Compound; Symmetry; Case; Method; Theoretical band gap [eV]; measured
LiSbSr; Pnma; start: r²SCAN; GW (G0W0@r2SCAN); 1.59; -
F5LuZn; Cm; -; HSE; 7.32; -
CaZnNF; P4/nmm; -; HSE; 2.24; -
AcAlSi; I41md; -; r²SCAN; 0.00; -
Cl2RbTl; P4/mmm; -; r2SCAN+rVV10; 3.89; -
CsNaO4PRb; P21/m; -; HSE; 5.95; -
AsHf2RbS3; Cm; -; HSE; 0.78; -
Rh2ScTa; Fm-3m; -; r²SCAN; 0.00; -
CaWO4; I41/a; -; DD-r2SCANH with spin-orbit coupling; 6.98; -
Pb2SnF6; P2/c; -; HSE; 4.28; -
H6OsPb2; Fm-3m; -; r2SCAN+rVV10; 1.66; -
BaBi2Mn2; P-3m1; -; HSE; 0.81; -
K2Ta2NiAs4; C222; -; r2SCAN+rVV10; 0.58; -
AgRbTe; Pmma; -; HSE06+D3; 1.78; -
B6O12RbTa; P213; -; HSE; 6.44; -
CaGeN2; I-42d; -; DD-r2SCANH with spin-orbit coupling; 4.67; -
C2CaN2S2; Pm; -; an optimally tuned hybrid; 5.78; -
Ag2BaSiTe4; I-42m; -; HSE; 0.62; -
Br6Cs2LiRh; P-3m1; -; DD-r2SCANH with spin-orbit coupling; 4.04; -
PbSe2Ti; R-3m; -; r²SCAN; 0.00; -
In2Se4Zn; I-4; -; HSE; 1.82; band gap = 1.82 eV
N2SeZr2; P63/mmc; -; HSE; 1.16; -
Br2Ge; P-3m1; -; HSE; 2.92; -
C4O5Zr; Pm; -; r2SCAN+rVV10; 2.74; -
BeF3Li; C2/c; -; HSE; 10.81; -
Cl6Sn2Sr; P-62m; -; r2SCAN+rVV10; 2.73; -
Mg2GaTe2I3; P3m1; -; HSE; 1.36; -
CaGaLiN2; P21/c; -; r²SCAN; 2.80; -
Sr2MgWO6; Fm-3m; -; HSE; 4.34; Sr2MgWO6 (phase not stated): optical gap = 3.6 eV (absorption onset, approximate)
ClCuHgS; Pmc21; -; HSE; 1.94; ClCuHgS (orthorhombic): band gap = 1.52 eV (298 K)
Ca(OH)I; C2/m; -; HSE; 4.94; -
Lu2HgO2Cl4; P-3m1; -; r²SCAN; 3.10; -